a hybrid's calculation of manganese's light (HSE06 ΔSCF on r2SCAN+U's structure, scaled to measurement) gives Li3Ca2SbO6 in C2/m an energy of Mn²⁺'s emission of 1.642 eV. a hybrid's calculation of manganese's light (HSE06 ΔSCF on r2SCAN+U's structure, scaled to measurement) gives ZnMoTeO6 in P21212 an energy of Mn²⁺'s emission of 1.881 eV.